Crystal, Space group, Case, Method, Remark, Calculated E_g^dir [eV], experiment
rutile tin dioxide(100) slab, -, t_film = 12.0 Å, HSE06@PBE, -, 2.863, bulk SnO2 (P42/mnm): band gap = 3.59 eV
orthorhombic tin monosulfide, Pnma, "ultrathin sheet, 5L", r2SCAN, doubtful, 1.353, "bulk SnS (orthorhombic, Pnma): smallest direct gap = 1.3 eV"
In2GaN3, P3m1, -, HSE06, -, 0.985, -
Hg3SSeTe(11-20) slab, P3m1, t_film = 4.5 Å, HSE06, -, 1.943, -
c-boron nitride(110) slab, -, t_film = 9.0 Å, HSE06@PBE, -, 4.265, "BN (hexagonal (layered), P63/mmc): smallest direct gap = 6.42 eV (film, 300 K, photocurrent excitation spectroscopy)"
PbI2, P42/mnm, "(001) surface, 9.5 Å film", HSE06@PBE, -, 2.962, "bulk PbI2 (hexagonal, P-3m1): band gap = 2.32 eV (298 K)"
sodium cuprate(III), C2/m, "(010) slab, t_film = 5.5 Å", r2SCAN, doubtful: the gap is so narrow that the bands may be crossed or inverted, 0.080, -
Ga2Al3As5, -, "(100) film, about 8 Å thick ({110} on the underlying cubic axes)", PBE0@PBE, -, 2.443, -
cubic aluminum antimonide(110) slab, -, t_film = 10.9 Å, PBEsol+D3, -, 1.085, bulk AlSb (F-43m): smallest direct gap = 2.22 eV
ScAlN2, R-3m, "(10-10) surface, 3.5 Å film", HSE06, -, 2.807, -
ZrPtS2Se2, Pm, -, r2SCAN+D3(BJ), -, 0.902, -
rock-salt BaO, Fm-3m, -, PW91, -, 2.048, "smallest direct gap = 3.98 eV (NaCl type, single crystal, 2 K, direct gap at X point)"
orthorhombic calcium hydride(010) slab, -, t_film = 5.4 Å, PBEsol, -, 3.315, -
Li2Sr2CTe, Pmn21, "(100) surface, 8.2 Å film", HSE06@PBE, -, 0.649, -
In2NCl, Pmn21, "ultrathin sheet, number of layers: 1", PBE+D3(BJ), -, 1.016, -
ordered W0.5Mo0.5S2, Cm, "ultrathin sheet, number of layers: 1", r2SCAN+rVV10, -, 1.925, "bulk W0.5Mo0.5S2 (alloy, P63/mmc): smallest direct gap = 1.86 eV (300 K, A exciton transition energy, exciton binding not added)"